1. orthorhombic HgZnO2 (mercury zinc oxide) (Cmmm, no. 65), +1.2% uniaxial strain along [100]: MACE-MPA-0 (machine-learned potential) energy relative to the unstrained cell 0.460 meV/atom, uniaxial stress, positive in tension 0.773 GPa
2. monoclinic In2Si2O7 (indium disilicate) (C2/m, no. 12), +1.5% biaxial strain in the (100) plane: PBE (remark: doubtful) hole mass (harmonic mean over directions) 2.126 m_e
3. cubic CaMg3 intermetallic (Fm-3m, no. 225): r2SCAN density 1.812 g/cm³, mean distance to the nearest neighbour 3.228 Å, lattice constant a 7.454 Å, mean distance from the Mg site to its 12 nearest neighbours 3.394 Å
4. Pb2SSe (P4/mmm), +2.4% biaxial strain in the (110) plane: PBEsol+SOC volume 28 Å³ per atom
5. A15 Nb3Ga (Pm-3n, no. 223): PBEsol volume 17 Å³ per atom [measured: volume = 17.21 Å³/atom (diffraction)]
6. SnSi4C5 (I-4m2), +1.5% biaxial strain in the (100) plane: PBEsol mean electron mass 0.30 electron masses
7. B2NP (Amm2): r2SCAN+D3(BJ) (remark: doubtful) hole mass (harmonic mean over directions) 0.450 m_e
8. hexagonal InGaSe2 (indium gallium selenide) (P-6m2, no. 187), -1.6% biaxial strain in the (0001) plane: r2SCAN+D3(BJ) volume 26 Å³ per atom